Task: estimate the r2SCAN result for the rutile VO2(001) surface (7.0 Å thin film) (remark: doubtful).
Answer: density of states within about 0.2 eV of the Fermi level 0.263 states/eV per atom, spin polarisation near the Fermi level 99.49 % and largest spin moment on one atom 1.072 μB

Task: estimate the HSE06 result for orthorhombic N3 P1 Ti1 (Amm2).
Answer: calculated widest gap near the Fermi level 1.693 eV and calculated gap between filled and empty levels 1.693 eV

Q: What does revPBE give for the (0001) surface of NiSi2 (P-3m1) (10.6 Å film)?
A: The work function is 5.29 eV.
In the lab, NiSi2 (Fm-3m) shows a work function of 5.03 eV.

Q: What does MACE-MPA-0 (machine-learned potential) give for trigonal Si3 Sn1 (P3)?
A: The volume is 23.9 Å³/atom.

Task: estimate the PBE+D3(BJ) result for ZrSnS2Se2 (Pm).
Answer: lattice constant a 5.944 Å, lattice constant b 3.697 Å and lattice constant c 6.569 Å

Task: estimate the LDA+SOC result for a two-dimensional (2D) nanosheet of Ge4 S3 Se1.
Answer: ionization energy 5.03 eV

Task: estimate the PBEsol result for the monoclinic Ag2 In5(100) surface (C2/m) (5.0 Å thin film).
Answer: surface energy 0.61 J/m2

Q: What does PBE+D3(BJ) give for a neutral chlorine-site vacancy (VCl) in trigonal Cl1 N1 Zn2 (P3m1) (biaxially strained by +2% in the (0001) plane (ordered-cell indices), supercell of 36 atoms) (remark: doubtful: the moment doesn't fit the electron count, so bands are partly filled on this k-mesh)?
A: The calculated widest gap near the Fermi level is 0.775 eV and the calculated gap between filled and empty levels is 0.000 eV.
In the lab, undoped Cl1 N1 Zn2 (Pna21) shows a band gap of 3.21 eV.